crystal & symmetry & system & theory & remark & result & experiment \\
\hline
Mg3CdHg5Zn3S12 & #157 & - & DFT (PBEsol) & - & cell volume per atom 23.1 Å3/atom & - \\
HfRuTiN3 & #44 & - & DFT (PBEsol) & - & cell volume per atom 10.6 Å3/atom & - \\
α-plumbic oxide & - & - & DFT (PBEsol) & - & cell volume per atom 13.7 Å3/atom & volume 13.49 Å³/atom (diffraction) \\
PbSe & - & (001) film, about 9 Å thick, with Sr for the outermost Pb & MS2 & - & E_vac − E_VBM 4.07 eV & - \\
CuZr2 & #139 & (001)-oriented surface, 5.5 Å film & DFT-LDA & - & DOS near EF (about ±0.2 eV) 1.965 states/eV per atom & - \\
ordered PtGe0.5Si0.5 & #14 & (001)-oriented surface, 3.7 Å film & DFT (PBEsol) & - & work function 4.94 eV & - \\
ordered Hf0.5Ti0.5N & #129 & (100)-oriented surface, 4.7 Å film & rev-vdW-DF2 & doubtful: it includes the strain energy of another functional's geometry & surface energy γ 3.15 J m⁻² & - \\
MgFeF4 & - & (100)-cut slab, about 10 Å thick ({110} on the underlying tetragonal axes) & r2SCAN meta-GGA & - & maximum local spin moment 3.510 μB & - \\
ordered TiPtGe0.5Si0.5 & #160 & neutral germanium vacancy (V_Ge), 24-atom cell, from the pure elements & rev-vdW-DF2 & doubtful: it includes the strain energy of another functional's geometry & E_form 3.69 eV & - \\
rock-salt scandium monobismuthide & - & (110)-oriented surface, 12.6 Å film & DFT (PBEsol) & - & mean NN distance 2.932 angstrom; z_max − z_min of the slab's atomic positions 11.01 angstrom; separation of the closest pair of atoms 2.853 angstrom & - \\
theta-Al2O3 & C2/m & - & rev-vdW-DF2 & - & theoretical minimum direct band gap 4.716 eV & Al2O3 (sapphire, R-3c): band gap 9.25 eV \\
AgNiAl & #107 & (110)-oriented surface, 10.6 Å film & optB88-vdW & doubtful: it includes the strain energy of another functional's geometry & surface energy γ 1.45 J m⁻² & - \\
osmium diselenide & #58 & (010)-oriented surface, 14.9 Å film & r2SCAN meta-GGA & doubtful: it includes the strain energy of another functional's geometry & surface energy γ 1.30 J m⁻² & - \\
Bi3SbSeSTe4 & - & free-standing 2D crystal & r²SCAN+rVV10 & doubtful & conduction band minimum below the vacuum level 4.30 eV & - \\
MoRe2Se4 & #1 & rhenium-site ruthenium (Ru_Re) (site 2 of 4), 1 in 8 & DFT-LDA & doubtful: the moment doesn't fit the electron count, so bands are partly filled on this k-mesh & total spin moment ms of the cell 0.732 μB; maximum local spin moment 0.282 μB & - \\
TiO & P-6m2 & - & PBEsol+U & doubtful & DOS near EF (about ±0.2 eV) 0.026 states/eV per atom & - \\
Au2Ag3Pd3In2 & #6 & - & SevenNet-l3i5 (machine-learned potential) & doubtful: the cell and its end members may not have kept one structure & alloy formation enthalpy from the R3m parent compounds AuAg3In and AuPd3In -23.09 meV atom⁻¹ & - \\
B1 lithium chloride & - & (001)-oriented surface, 15.4 Å film & DFT (PBE) & - & conduction band minimum below the vacuum level 1.11 eV & - \\
TiFe3Co2 & Cmmm & (100) surface, 4.0 Å film & DFT (PBE) & doubtful & net magnetization 1.66 μB/atom & - \\
Ge3SiO8 & P2 & In substituting for Ge (site 1 of 3), 1 in 6 & mBJ & - & total spin moment ms of the cell 1 μB; maximum local spin moment 0.389 μB & - \\
Al2PSb & R3m & (11-20) surface, 8.2 Å film & HSE06 hybrid DFT & - & E_vac − E_VBM 5.54 eV & - \\
ordered AlTe0.25Se0.25S0.5 & - & neutral selenium vacancy (V_Se) in a sheet, 32-atom cell, from the pure elements & DFT (PBEsol) & - & E_form 3.30 eV & - \\
Si4C3Ge & #38 & - & r2SCAN meta-GGA & - & unit-cell parameter a 3.201 angstrom; lattice parameter b 6.670 angstrom; unit-cell edge length c 9.443 angstrom & - \\
SrCu2O3 & #59 & (100)-oriented surface, 7.9 Å film & AM05 & - & E_vac − E_VBM 4.03 eV & - \\